Compound, Symmetry, Case, Theory, Remark, Result, experiment
IrRhGe2, Pmc21, 1 + 1 superlattice, PBEsol+DMFT, -, largest lasting moment of a d shell in the paramagnet 0.000 μB; largest instantaneous moment of a d shell 1.165 μB; mass enhancement of the quasiparticles 1.034, -
Zr2InAl, "Cmmm, no. 65", -, AM05, -, density of states within about 0.4 eV of the Fermi level 0.725 states/eV per atom, -
Y3ZnN, "Pm-3m, no. 221", -, GGA-PBEsol, -, formation energy -0.9 eV per atom, -
HfZrSn2S8, "P2/m, no. 10", 1 + 1 superlattice, rev-vdW-DF2, -, formation energy -1.1 eV per atom, -
antiperovskite AlY3C, -, -, MACE-MPA-0 (machine-learned potential), -, volume 23 Å³ per atom, -
AgAuAl2S4, "P3m1, no. 156", 2 + 2 superlattice, r²SCAN, -, formation energy -0.8 eV per atom, -
La2FeRuAl6, "P4/mmm, no. 123", 1 + 1 superlattice, MACE-MPA-0 (machine-learned potential), -, volume 20 Å³ per atom, -
Ru3AsP, "P3m1, no. 156", 1 + 1 superlattice, r²SCAN, -, density 9.345 g/cm³; mean distance to the nearest neighbour 2.361 Å; lattice constant a 3.869 Å; lattice constant c 5.608 Å; mean distance from P to its 7 nearest neighbours 2.423 Å; mean distance from As to its 7 nearest neighbours 2.466 Å, -
Lu6InPbC2, "P4/mmm, no. 123", 2 + 2 superlattice, r²SCAN, -, calculated band gap 0.0 eV, -
AgCu2I4, "P-42m, no. 111", -, r²SCAN, -, volume 33 Å³ per atom, -
SnGeSTe, R3m, -, HSE06, -, formation energy -0.2 eV per atom, -
Mn2CoNi, "Cmmm, no. 65", -, MEAM (force field), -, volume 12 Å³ per atom, -
ZrTa3Sn2, "Fmm2, no. 42", -, LDA, -, density of states within about 0.4 eV of the Fermi level 0.705 states/eV per atom, -
Hf6PtPd, "Pm-3, no. 200", -, HSE12s, -, calculated band gap 0.0 eV, -
Ti3MoCu2, "P4/mmm, no. 123", -, GGA-PBEsol, -, volume 14 Å³ per atom, -
Fe2Co2Ni3Pd3, "Pm, no. 6", 1 + 1 superlattice, r²SCAN, -, density of states within about 0.4 eV of the Fermi level 0.885 states/eV per atom; spin polarisation near the Fermi level -69.11 %; largest spin moment on one atom 2.999 μB, -
Nd2CdHg, "P4/mmm, no. 123", 1 + 1 superlattice, HSE06, "doubtful: the cells may be in different spin or electronic states, so their differences needn't come from the stated change", density of states within about 0.4 eV of the Fermi level 0.665 states/eV per atom; spin polarisation near the Fermi level 17.66 %; largest spin moment on one atom 3.341 μB, -
L10 VPt, -, -, GGA-PBEsol, -, lattice constant a 2.673 Å; lattice constant c 3.874 Å; density 14.76 g/cm³; mean distance to the nearest neighbour 2.673 Å; mean distance from V to its 12 nearest neighbours 2.695 Å, "a = 2.694, c = 3.88 Å (diffraction)"
Hf2Zr2C2SeS, P3m1, 2 + 2 superlattice, GGA-PBEsol, -, density of states within about 0.4 eV of the Fermi level 0.199 states/eV per atom, -
Co2GaGe, "Fm-3m, no. 225", -, r²SCAN, -, magnetic moment 0.4 μB per atom, -
Ti2CoRhCu2, "Amm2, no. 38", 1 + 1 superlattice, vdW-DF2, doubtful: it includes the strain energy of another functional's geometry, formation energy -0.3 eV per atom, -
ZrSe2, "R-3m, no. 166", -, r2SCAN+rVV10, -, calculated band gap 0.6 eV, "ZrSe2 (1T, P-3m1): band gap 1.1 eV"
Hf4Cr2ZnCd, "Pmmm, no. 47", 1 + 1 superlattice, GGA-PBEsol, -, elastic Debye temperature 263.2 K, -
Ni3Pt, "I4/mmm, no. 139", -, GGA-PBEsol, -, volume 12 Å³ per atom, -